Calculated properties

| Compound | Symmetry | Case | Method | Remark | Result | experiment |
|---|---|---|---|---|---|---|
| wurtzite aluminum nitride | P6_3mc | - | r²SCAN | - | V/N 10.4 Å³ per atom | volume 10.43 Å³/atom (diffraction) |
| A15 Ta3Au | Pm-3n | -1.5% biaxial strain in the (110) plane | GGA-PBEsol | - | mass density 17.96 g/cm^3; average nearest-neighbour interatomic distance 2.644 Å; shortest bond length from Au to its first coordination sphere 2.862 Å; distance from Au to its farthest first-shell neighbor 2.908 Å; strain perpendicular to the (110) plane 1.677 % | - |
| SnZnTe2 | - | sheet, -1.5% biaxial strain in its plane | GGA-PBEsol | - | lowest optical-branch frequency at the BZ center (negative for an imaginary mode) 25.31 cm-1 | - |
| hcp hafnium | P6_3/mmc | - | PET-MAD-S 1.6 (machine-learned potential) | - | V/N 22.5 Å³ per atom | volume 22.38 Å³/atom (diffraction) |
| PdSeS | Pca2_1 | - | GGA-PBE | doubtful | DOS within ~0.4 eV of E_F 0.200 states/eV per atom | - |
| Nb4Pd3P8 | P-4m2 | at 6 GPa | SevenNet-0 (machine-learned potential) | - | V/N 15.1 Å³ per atom | - |
| K2SeBr6 | Fm-3m | - | HSE06@PBE | - | calculated minimum direct band gap 2.738 eV | - |
| TiSn2Se6 | C2/m | - | rev-vdW-DF2 | - | a 13.60 Å; unit-cell edge length b 3.754 Å; lattice constant c 8.879 Å; mass density 5.676 g/cm^3; average nearest-neighbour interatomic distance 2.650 Å; β angle of the conventional unit cell 101.5 degrees | - |